Calculated properties

DFT (r2SCAN) run on Pt5ZnSi (P4/mmm) finished: incompressibility = 227 GPa
DFT (PBEsol) run on delta-AuSn, under biaxial strain of -1% in the (0001) plane finished: cell volume per atom = 22.2 A^3/atom; vs expt.: unstrained AuSn (P63/mmc): volume = 22.35 Å³/atom (diffraction)
vdW-DF2 run on NdNi4Cu (Cmmm, #65) finished: magnetic moment = 0.50 μB/atom
DFT (PBEsol) run on AuAlSTe (I212121) finished: calculated bandgap = 0.23 eV
PET-OMAD-S (machine-learned potential) run on CuAlSiTe4 (I-4, #82), under biaxial strain of -2% in the (001) plane finished: cell volume per atom = 28.0 A^3/atom
DFT (LDA) run on VFe2 (I4/mmm, #139) finished: calculated bandgap = 0.00 eV
MS2 run on BiGaSeO6 (P312) (remark: doubtful: it includes the strain energy of another functional's geometry) finished: heat of formation = -1.14 eV atom⁻¹
B3LYP run on CH3BCl5NSi (P2_1/m, #11) finished: calculated bandgap = 6.68 eV
DFT (PBEsol) run on GaAl5P4As2 (Cm), +1% biaxial strain in the (001) plane finished: harmonic mean of the directional hole effective masses = 0.336 m_e, strain energy per atom = 1.846 meV per atom, ⟨σ∥⟩ (tension positive) = 1.407 GPa
MACE-MPA-0 (machine-learned potential) run on Pt2RuAl4 (R3m, #160) finished: lowest Γ-point phonon frequency excluding acoustic modes (imaginary reported as negative) = 36.60 cm^-1
DFT (PBEsol) run on Ni3AgCuIn3 (Pmm2, #25) finished: cell volume per atom = 15.4 A^3/atom
PET-OMat-S (machine-learned potential) run on Co3PdTe8 (C2/m) finished: lowest Γ-point phonon frequency excluding acoustic modes (imaginary reported as negative) = 53.94 cm^-1